Simulation summary

formula & space group & system & measured & method & remark & result \\
\hline
Sc2SeTe2 & - & ultrathin sheet, uniaxial ΔL/L0 = +3% along the in-plane direction orthogonal to a shortest lattice vector & - & optB88-vdW & doubtful & ionisation energy 5.2 eV \\
rhombohedral Ti2Pt2GeSi & R3m, #160 & - & - & optB88-vdW & - & calculated E_gap 0.9 eV \\
cubic zinc aluminum carbide (ZnAlC) & F-43m, #216 & - & - & PBE+D3 & - & volume 12 A^3/atom \\
trigonal magnesium cadmium zinc telluride (MgCdZnTe3) & P3m1, #156 & - & - & HSE06@PBE & - & calculated minimum direct band gap 1.686 eV \\
calcium cadmium chloride (CaCdCl4) & - & ultrathin sheet & - & DFT-HSE06 & - & CBM depth below vacuum 3.3 eV \\
rhombohedral BaPb3 intermetallic & R-3m, #166 & - & band gap = 0 eV (a metal, no gap) & DFT-r2SCAN & - & calculated E_gap 0.0 eV \\
1T-hafnium disulfide & P-3m1, #164 & (0001) in-plane biaxial strain of +2% & - & DFT (LDA) & - & calculated minimum direct band gap 1.528 eV \\
cubic CoAgAl intermetallic & F-43m, #216 & - & - & DFT-PBEsol & not the ground state & magnetic moment 0.4 μB per atom \\
trigonal GeTiO4 & P321, #150 & - & - & HSE03 & - & calculated minimum direct band gap 5.246 eV \\
trigonal Ge3SSeTe & P3m1, #156 & - & - & DFT-PBE & - & effective mass of electrons 0.35 m_e \\
cubic potassium sodium selenide (KNaSe) & F-43m, #216 & - & - & GW (G₀W₀@LDA) & - & calculated minimum direct band gap 3.383 eV \\
monoclinic W2SSe2Te & Cm, #8 & +2.4% shear, axes [001] and [010] & - & r2SCAN+D3(BJ) & - & average nearest-neighbor distance 2.496 Å; minimum first-shell distance around S 2.409 Å; maximum distance from S to its first-shell neighbors 2.431 Å \\